Task: estimate the DFT-PBEsol result for hexagonal LiAuSn in P6_3/mmc, no. 194.
Answer: N(E) within ~0.2 eV of E_F 0.269 states/eV per atom, polycrystalline shear modulus in the Voigt-Reuss-Hill approximation 17.02 GPa, E_Hill 47.28 GPa, elastic stiffness coefficient c11 126.1 GPa, elastic stiffness coefficient c12 86.49 GPa and elastic stiffness coefficient c13 37.65 GPa

Q: What does DFT-PBEsol give for diamond cubic Sn (-1% uniaxial strain along [111])?
A: The N(E) within ~0.2 eV of E_F is 0.070 states/eV per atom, the elastic strain energy is 0.566 meV/atom and the axial stress under uniaxial loading (tensile positive) is -0.581 GPa.

Task: estimate the DFT-PBEsol result for orthorhombic VPd2 in Immm, no. 71 (on the lattice of TaPd2).
Answer: N(E) within ~0.2 eV of E_F 0.990 states/eV per atom and mean magnitude of the group velocity on the Fermi surface 3.330 10⁵ m/s

As measured, unstrained MgCNi3 (Pm-3m) has a plasma energy of 2.11 eV (polycrystal, 300 K, Drude-Lorentz fit to infrared conductivity).
Task: estimate the DFT-PBEsol result for perovskite MgCNi3 (+2% biaxial strain in the (001) plane, other dimensions held).
Answer: N(E) within ~0.2 eV of E_F 0.882 states/eV per atom, Drude ħω_p (rms average over x, y and z) 3.245 eV, Drude ħω_p (ab-plane component) 3.259 eV, Drude plasma energy ħω_p along the c axis 3.215 eV, directionally averaged resistivity–mean free path product 11.53 10⁻¹⁶ Ω m² and (ρλ)_ab 11.34 10⁻¹⁶ Ω m²

Q: What does DFT-PBEsol give for hexagonal CaZn5 in P6/mmm, no. 191 (on the lattice of CaCu5)?
A: The N(E) within ~0.2 eV of E_F is 0.291 states/eV per atom, the Drude ħω_p (rms average over x, y and z) is 6.414 eV, the Drude ħω_p (ab-plane component) is 6.130 eV, the Drude plasma energy ħω_p along the c axis is 6.947 eV, the directionally averaged resistivity–mean free path product is 11.22 10⁻¹⁶ Ω m² and the (ρλ)_ab is 11.72 10⁻¹⁶ Ω m².

Experimentally, unstrained YNi2B2C (I4/mmm) has a plasma energy of 4.25 eV (reflectance and EELS).
Q: What does DFT-PBEsol give for tetragonal YNi2B2C in I4/mmm, no. 139 (-3% biaxial strain in the (001) plane, other dimensions held)?
A: The N(E) within ~0.2 eV of E_F is 0.465 states/eV per atom, the Drude ħω_p (rms average over x, y and z) is 4.764 eV, the Drude ħω_p (ab-plane component) is 4.817 eV, the Drude plasma energy ħω_p along the c axis is 4.657 eV, the directionally averaged resistivity–mean free path product is 9.789 10⁻¹⁶ Ω m² and the (ρλ)_ab is 9.745 10⁻¹⁶ Ω m².

Q: What does DFT-PBE give for γ-MoC?
A: The N(E) within ~0.2 eV of E_F is 0.219 states/eV per atom and the mean magnitude of the group velocity on the Fermi surface is 5.513 10⁵ m/s.

Task: estimate the DFT-PBE result for trigonal Hf2VCN2 in P3m1, no. 156.
Answer: N(E) within ~0.2 eV of E_F 0.377 states/eV per atom

Task: estimate the DFT (LDA) result for hexagonal NbVN2 in P-6m2, no. 187.
Answer: N(E) within ~0.2 eV of E_F 0.315 states/eV per atom and mean magnitude of the group velocity on the Fermi surface 3.243 10⁵ m/s

Task: estimate the DFT (r2SCAN) result for V3HfCN3 in P4mm.
Answer: N(E) within ~0.2 eV of E_F 0.749 states/eV per atom

Q: What does vdW-DF give for δ′-NbN in P63/mmc?
A: The N(E) within ~0.2 eV of E_F is 0.210 states/eV per atom and the mean magnitude of the group velocity on the Fermi surface is 4.110 10⁵ m/s.

Q: What does DFT-PBE give for Ga in Cmce (+1% uniaxial strain along [100])?
A: The N(E) within ~0.2 eV of E_F is 0.225 states/eV per atom, the mean magnitude of the group velocity on the Fermi surface is 7.855 10⁵ m/s and the axial stress under uniaxial loading (tensile positive) is 0.766 GPa.